DFT results

According to r²SCAN, Ba2AuCu2 (space group R-3m) (remark: doubtful) has an average DOS within approximately ±0.2 eV of the Fermi level of 0.648 states/eV per atom.
According to PET-OMAD-S+D3(BJ) (machine-learned potential), ZnIn2SnN4 (space group I-4) (remark: without LO-TO splitting) has an ω_max(Γ) of 619 cm-1.
At the GGA-PBEsol level, Heusler TiCo2Al (space group Fm-3m) shows a min. optical phonon freq. at Γ (imag. as negative) of 226.3 cm-1.
According to LDA, Li4CuNCl2 (space group Immm) has a calculated electronic band gap of 1.1 eV.
At the PET-OMAD-S (machine-learned potential) level, InGa2P2As (space group Imm2) shows a min. optical phonon freq. at Γ (imag. as negative) of 61.66 cm-1, an average κL at room temperature of 21.73 W/m-K and an isotopically pure lattice thermal conductivity κ_pure at room temperature, averaged over x, y and z of 21.98 W/m-K.
According to SCAN+rVV10, YRuIrSi2 (space group I-4m2) has an average DOS within approximately ±0.2 eV of the Fermi level of 0.302 states/eV per atom.
According to PET-OMat-S (machine-learned potential), SnGeSi4 (space group I-4m2) has a K0 of 70 GPa.
According to HSE, GdCuO2 (space group P63/mmc) (ε_biax = -1% in the (0001) plane) has a largest single-site spin moment (m_max) of 6.933 μB, a strain energy of 1.995 meV atom⁻¹ and an average in-plane normal stress (+ tensile, − compressive) of -2.008 GPa.
At the HSE level, SrTe (space group P63/mmc) (at 4.5 GPa) shows a calculated electronic band gap of 2.4 eV. When SrTe (Fm-3m) at ambient pressure is measured, the smallest direct gap is 3.6 eV (optical spectroscopy).
According to HSE, Sc2FeRuIn2 (space group Amm2) ([100] axis strained uniaxially by +2.4%) has a first-shell Ru bond distance (max.) of 2.842 Å and a mean lateral strain ε_lat of -0.697 %.
According to PET-MAD-S 1.6 (machine-learned potential), Ba2Au3Pb (space group Pmm2) has a K0 of 40 GPa.
According to LDA, BaAlP2O8 (space group P-3m1) has an average DOS within approximately ±0.4 eV of the Fermi level of 0.480 states/eV per atom.